Computed values

Crystal	Space group	Case	expt.	Theory	Remark	Result
C54 titanium disilicide	Fddd, No. 70	ε_[100] = -2.4%, uniaxial	unstrained TiSi2 (Fddd): volume 14.14 Å³/atom (diffraction)	LDA	-	mean atomic volume 13.3 Å³/atom
Al₂Cu	P3̄m1, No. 164	ε_biax = -1% in the (0001) plane	unstrained Al2Cu (I4/mcm): volume 14.96 Å³/atom (diffraction)	PET-OMat-S (machine-learned potential)	-	mean atomic volume 14.5 Å³/atom
Cu₂Rh	I4/mmm, No. 139	-	-	LDA	doubtful	largest on-site spin moment 0.000 μ_B
In2Ga3Al3N8	Pm	-	-	LDA	-	calculated direct band gap 1.611 eV
AlGaP₂	P3m1, No. 156	ε_biax = +2% in the (0001) plane	-	PBE	-	CBM effective mass 0.14 m_0
Ga6PAs3Sb2	Pmm2	on the lattice of In6PAs3Sb2	-	PBEsol+D3	-	calculated electronic band gap 0.00 eV
Ni2SbTe2	P63/mmc	-	-	LDA	doubtful: it includes the strain energy of another functional's geometry	formation energy -0.26 eV/atom
AlIn₄N₆Sb	P3m1, No. 156	-	-	PET-MAD-S 1.6 (machine-learned potential)	-	lowest Γ-point phonon frequency excluding acoustic modes (imaginary reported as negative) -38.57 cm⁻¹
Ni₃Pd₄	R3̄m, No. 166	+3% biaxial strain in (0001), no Poisson relaxation	-	MEAM (force field)	-	elastic strain energy 29.28 meV per atom; average in-plane stress (σxx + σyy)/2 (tensile > 0) 10.63 GPa
Ag₂F₅Li₃	Immm, No. 71	-	-	PBEsol	-	CBM effective mass 0.90 m_0
Ga2B2N3As	Pmm2	at 8 GPa	-	LDA	-	mean atomic volume 11.6 Å³/atom
TiSiO₄ (titanium orthosilicate)	Cmmm, No. 65	ε_biax = +0.5% in the (001) plane	-	LDA	-	CBM effective mass 0.80 m_0
B12PbGe	P4/mmm	-	-	PET-MAD-S 1.6 (machine-learned potential)	without LO-TO splitting	ω_max(Γ) 1299 cm⁻¹
β-beryllium monoxide	-	+2% biaxial strain in (001), no Poisson relaxation	-	PBEsol	-	elastic strain energy 7.694 meV per atom; average in-plane stress (σxx + σyy)/2 (tensile > 0) 8.734 GPa
monoclinic AlNbO4	C2/m	-3% biaxial strain in the (001) plane	-	LDA	-	calculated direct band gap 3.732 eV
Cd3HgZn2S6	Cm	-	-	PET-OMat-S (machine-learned potential)	-	lowest Γ-point phonon frequency excluding acoustic modes (imaginary reported as negative) 28.19 cm⁻¹
CaNaO₂	P4/mmm, No. 123	-	-	PBE	-	mean atomic volume 14.1 Å³/atom
Cs₂F₃Rb	I4/mmm, No. 139	-	-	PBEsol	-	harmonic average of the effective mass of holes over crystal directions 1.843 m_0
NiSi₆Ti₂	Immm, No. 71	-	-	MACE-MPA-0 (machine-learned potential)	-	arithmetic mean of the Voigt and Reuss shear moduli 66.73 GPa; polycrystalline Young's modulus (Hill) 169.9 GPa
MoS₄W	P6̄m2, No. 187	-	-	LDA	-	arithmetic mean of the Voigt and Reuss shear moduli 53.44 GPa; polycrystalline Young's modulus (Hill) 127.5 GPa; C11 260.8 GPa; C12 61.95 GPa; C13 13.20 GPa
Mo₃S₈Ti	Imm2, No. 44	-	-	LDA	-	formation energy -1.30 eV/atom
CdMgTe₃Zn	P3m1, No. 156	-	-	WC	-	formation energy -0.52 eV/atom
Ba₂O₆ReTi	Fm3̄m, No. 225	-	-	PBEsol	-	mass per unit volume 7.954 g/cm³; mean NN distance 2.150 Å; lattice parameter a 7.963 Å; average distance from the Ba site to its 12 nearest neighbors 2.815 Å
GaN₅O₁₄	I4̄, No. 82	+4.5% biaxial strain in (001), no Poisson relaxation	-	HSE06@PBE	-	calculated direct band gap 3.716 eV
B2 cobalt monoaluminide	Pm3̄m, No. 221	ε_[001] = +2.25%, uniaxial	-	PBEsol	-	density of states N(E) averaged over approximately EF ± 0.2 eV 0.427 states/eV per atom; elastic strain energy 3.896 meV per atom; σ (uniaxial, tension positive) 4.320 GPa
CdTe₂Zn	P4̄m2, No. 115	-	-	PBEsol	-	mean atomic volume 30.7 Å³/atom
InAuS3	Cc	+0.75% biaxial strain in the (001) plane	-	HSE06@PBE	-	calculated electronic band gap 2.01 eV
HfPdSi	Pnma	+0.75% shear strain between [001] and [010]	-	PBE	-	mean NN distance 2.571 Å; shortest Hf nearest-neighbour distance 2.738 Å; longest Hf–X distance (X = first-shell neighbor) 3.468 Å
AgCoF₆K₂	Fm3̄m, No. 225	ε_biax = +0.5% in the (001) plane	-	PBE	doubtful: the cell may not be fully relaxed	density of states N(E) averaged over approximately EF ± 0.2 eV 0.992 states/eV per atom; spin polarization around the Fermi energy -69.51 %; largest on-site spin moment 2.686 μ_B; elastic strain energy 0.054 meV per atom; average in-plane stress (σxx + σyy)/2 (tensile > 0) 0.309 GPa
AsIn₂P	P4̄m2, No. 115	ε_[001] = +1%, uniaxial	-	GFN1-xTB (tight binding)	-	mean atomic volume 27.3 Å³/atom
NbSeS	-	sheet	-	PBE	-	density of states N(E) averaged over approximately EF ± 0.2 eV 0.939 states/eV per atom
TaW	Cmmm, No. 65	-	-	PBEsol	-	density of states N(E) averaged over approximately EF ± 0.2 eV 0.707 states/eV per atom; Fermi velocity averaged over the Fermi surface 6.726 10⁵ m/s